Task: estimate the GGA-PBE result for the N_C defect in rock-salt niobium monocarbide (doped with 12.5% nitrogen).
Answer: electronic density of states near the Fermi level (within about 0.4 eV) 0.339 states/eV per atom

Experiment gives undoped PbF2 (phase not stated) a band gap of 5.8 eV (300 K).
Q: What does r²SCAN+rVV10 give for the Se_F defect in lead(II) fluoride [R-3m] (1-in-16 doping, with -3% equibiaxial strain parallel to (111))?
A: The calculated max. energy gap near EF is 3.314 eV and the calculated HOMO-LUMO energy gap ΔEHL is 0.000 eV.

Q: What does GGA-PBE give for ordered Ta0.5Nb0.5As0.5P0.5 [Imm2] (remark: doubtful: it includes the strain energy of another functional's geometry)?
A: The formation energy per atom is -0.79 eV per atom.

Experiment gives bulk ZrO2 (P21/c) a band gap of 5.3 eV.
Task: estimate the PBE0@PBE result for the (010) surface plane of monoclinic zirconium dioxide (t_film = 5.2 Å).
Answer: calculated band-gap energy 4.31 eV

Task: estimate the LDA result for B2AsSb [R3m].
Answer: atomic volume 15.3 A^3/atom

Q: What does PBE+rVV10L give for the (0001) surface plane of 4H-elemental silver [P6_3/mmc] (t_film = 16.5 Å)?
A: The electronic density of states near the Fermi level (within about 0.2 eV) is 0.295 states/eV per atom.

Measurements on PdSe (B34, P42/m) find a band gap of 0.2 eV (polycrystal, thermal gap, n-type).
Q: What does r²SCAN give for palladium(II) selenide [P6_3/mmc]?
A: The calculated band-gap energy is 0.00 eV.

Experimentally, TiSi2 (Fddd) has a work function of 4 eV.
Q: What does GGA-PBE give for the (001) surface of C49 TiSi2 [Cmcm] (3.6 Å film)?
A: The work function is 4.32 eV.

Q: What does GGA-PBEsol give for the (10-10) surface plane of Ga3AlIn2N6 [P31m] (t_film = 4.9 Å)?
A: The surface energy per unit area is 1.72 J m-2.

Q: What does PBE+D3 give for gallium trihydride [Fd-3m]?
A: The atomic volume is 12.5 A^3/atom.

Q: What does r²SCAN give for ZrTiN2 [P-6m2]?
A: The atomic volume is 10.8 A^3/atom.

Task: estimate the r²SCAN result for Li2MnFeAs2O8 [Pmc2_1] (remark: not the ground state).
Answer: maximum spin magnetic moment on a single atom 4.189 μ_B and enthalpy of mixing ΔH_mix from the Pnma end members LiMnAsO4 and LiFeAsO4 1.528 meV/atom

Q: What does GGA-PBE give for PtZn2 [Fm-3m]?
A: The electronic density of states near the Fermi level (within about 0.4 eV) is 0.313 states/eV per atom.

Task: estimate the GGA-PBE result for Y2Zr2O7 [Fd-3m].
Answer: atomic volume 13.3 A^3/atom

Task: estimate the SevenNet-l3i5+D3(BJ) (machine-learned potential) result for ordered Ga0.8Al0.2Sb [R3m].
Answer: bulk modulus 44 GPa

Task: estimate the revTPSS result for NiCu3Al4 [P4/mmm].
Answer: electronic density of states near the Fermi level (within about 0.4 eV) 0.237 states/eV per atom

In experiments on Mg0.5Zn0.5O (alloy), the band gap is 4.5 eV (film).
Q: What does PBE0@PBE give for N substituting for O (site 5 of 6) in MgZnO2 [Cm] (8.33% N) (remark: doubtful)?
A: The calculated max. energy gap near EF is 2.569 eV.

Q: What does r²SCAN+rVV10 give for Hf2ZrSTe5 [Cm]?
A: The electronic density of states near the Fermi level (within about 0.4 eV) is 0.204 states/eV per atom.

Q: What does r²SCAN give for TiPdGe [P-62m]?
A: The calculated band-gap energy is 0.00 eV.

Q: What does GGA-PBEsol give for the (100) surface plane of MoGeSi [I4mm] (t_film = 8.2 Å)?
A: The work function is 4.80 eV.

Q: What does WC give for the neutral P_As defect in ordered AlP0.5As0.5 [P-4m2] (pure-element reservoirs, 32-atom supercell) (remark: doubtful: it includes the strain energy of another functional's geometry)?
A: The formation enthalpy is -0.22 eV.

Q: What does r²SCAN give for BeTi [R-3m]?
A: The a-axis length is 4.143 Å, the c is 5.073 Å, the ρ is 3.758 g/cm3, the mean nearest-neighbour (NN) spacing is 2.536 Å and the average distance from Be to its 8 nearest neighbors is 2.537 Å.

Task: estimate the GGA-PBE result for Sn2SiGe3 [Cm].
Answer: atomic volume 27.0 A^3/atom

Q: What does GGA-PBE give for the neutral Zn_Li defect in Li2ZnOSe [P4/mmm] (40 atoms per supercell)?
A: The average outward breathing displacement of the defect's nearest neighbours is -0.018 Å and the largest host-atom relaxation distance is 0.119 Å.